{"compound": "Pd4Cu5Sn3", "space_group": "P3m1", "system": "on the lattice of Ni4Cu5Sn3", "method": "DFT (PBEsol)", "electronic DOS in a window of about ±0.4 eV centered on the Fermi energy [states/eV per atom]": 0.306}
{"compound": "Sn₂WMoS₈", "space_group": "Pmm2, #25", "system": "biaxially strained by -1.5% in the (100) plane", "method": "rev-vdW-DF2", "electronic DOS in a window of about ±0.4 eV centered on the Fermi energy [states/eV per atom]": 0.365}
{"compound": "V₂SiN", "space_group": "P4/mmm, #123", "method": "DFT (PBE)", "remark": "not the ground state", "electronic DOS in a window of about ±0.2 eV centered on the Fermi energy [states/eV per atom]": 0.944, "average band velocity magnitude at EF [10⁵ m/s]": 3.303, "electron spin polarization in an energy window around EF [%]": 14.08, "maximum site-projected spin moment [μB]": 0.576}
{"compound": "Sn₂GeSi", "space_group": "P3m1, #156", "system": "at 4.5 GPa", "method": "PET-OMat-S (machine-learned potential)", "mean atomic volume [A^3/atom]": 27}
{"compound": "Co₂ZrSi₂", "space_group": "I4/mmm, #139", "system": "biaxially strained by -1% in the (001) plane", "method": "DFT (PBEsol)", "mean atomic volume [A^3/atom]": 13}
{"compound": "Sr₂GaSbO₆", "space_group": "P4/mmm, #123", "method": "DFT (PBE)", "arithmetic mean of the Voigt and Reuss shear moduli [GPa]": 88.83, "Hill-averaged Young's modulus [GPa]": 219.7, "elastic stiffness c11 [GPa]": 282.6, "elastic stiffness c12 [GPa]": 80.81, "elastic stiffness c13 [GPa]": 79.39}
{"compound": "Y4AlN5", "space_group": "C2/m", "method": "MACE-MPA-0 (machine-learned potential)", "K0 [GPa]": 163}
{"compound": "CaZn₂P₂", "space_group": "P-3m1, #164", "system": "biaxially strained by +1.5% in the (11-20) plane", "method": "DFT (PBEsol)", "lowest zone-center optical phonon frequency (negative if imaginary) [cm-1]": 86.95}
{"compound": "Sc₂GaAlN₄", "space_group": "I4/mmm, #139", "method": "DFT (PBEsol)", "remark": "doubtful", "conduction-band effective mass [m_e]": 0.26}
{"compound": "HfPtSi₄", "space_group": "Amm2, #38", "method": "DFT (PBEsol)", "calculated energy gap [eV]": 0.0}
{"compound": "TiSnF₈", "system": "nanosheet, biaxial strain ε∥ = -1%", "method": "optB86b-vdW", "electron affinity [eV]": 6.9}
{"compound": "Li₂TaNbO₆", "space_group": "Fm-3m, #225", "system": "at 2.5 GPa", "method": "DFT (r2SCAN)", "remark": "doubtful", "directional harmonic mean hole mass ⟨1/mh*⟩⁻¹ [m_e]": 1.595}
{"compound": "MnFe₂Co", "space_group": "P3m1, #156", "method": "DFT (PBE)", "remark": "doubtful: it includes the strain energy of another functional's geometry", "E_form [eV atom⁻¹]": 0.1}
{"compound": "CsTlBr₃", "space_group": "Pm-3m, #221", "system": "-1.5% uniaxial deformation along [110]", "method": "PET-OMAD-S (machine-learned potential)", "strain energy [meV per atom]": 0.430, "axial stress under uniaxial loading (tensile positive) [GPa]": -0.258}
{"compound": "MgGeN₂", "space_group": "R-3m, #166", "system": "biaxially strained by +2% in the (0001) plane", "method": "DFT (PBEsol)", "strain energy [meV per atom]": 12.40, "average in-plane stress (tensile positive) [GPa]": 10.06}
{"compound": "Hf₂CN", "space_group": "P4/mmm, #123", "method": "DFT (LDA)", "E_form [eV atom⁻¹]": -1.6}
{"compound": "RbKNb2O6", "space_group": "P4/mmm", "method": "DFT (LDA)", "remark": "doubtful", "directional harmonic mean hole mass ⟨1/mh*⟩⁻¹ [m_e]": 1.427}
{"compound": "Ru", "system": "under +3.38% shear between [0001] and [1-100]", "method": "GFN1-xTB (tight binding)", "strain energy [meV per atom]": 6.781, "τ [GPa]": 4.502}
{"compound": "HgMgSeTe", "space_group": "Pmm2", "method": "SevenNet-l3i5 (machine-learned potential)", "lowest zone-center optical phonon frequency (negative if imaginary) [cm-1]": 31.15}
{"compound": "wurtzite BAs", "space_group": "P6₃mc, #186", "method": "DFT (PBEsol)", "E_form [eV atom⁻¹]": 0.0}
{"compound": "Sr₃P₄", "space_group": "Fdd2, #43", "system": "+4.5% uniaxial deformation along [001]", "method": "HSE06@PBE", "calculated energy gap [eV]": 1.5}
{"compound": "ThTi2O6", "space_group": "C2/m", "system": "+3% uniaxial strain along [001]", "experiment": "unstrained ThTi2O6 (brannerite (monoclinic), C2/m): highest zone-centre phonon 765 cm⁻¹ (ceramic, Raman spectroscopy)", "method": "DFT (r2SCAN)", "remark": "without LO-TO splitting", "highest phonon wavenumber at q = 0 (without LO–TO splitting) [cm-1]": 735}
{"compound": "TiCo₂Al", "space_group": "P4/mmm, #123", "experiment": "TiCo2Al (Fm-3m): ordered moment 0.35 μB (for Co)", "method": "DFT (r2SCAN)", "electronic DOS in a window of about ±0.2 eV centered on the Fermi energy [states/eV per atom]": 0.337, "average band velocity magnitude at EF [10⁵ m/s]": 4.824, "electron spin polarization in an energy window around EF [%]": 75.53, "maximum site-projected spin moment [μB]": 0.936}
{"compound": "GaAlAsSb", "space_group": "R3m", "system": "-1% biaxial strain in the (0001) plane", "method": "PBE+D3(BJ)", "strain energy [meV per atom]": 2.109, "average in-plane stress (tensile positive) [GPa]": -1.313}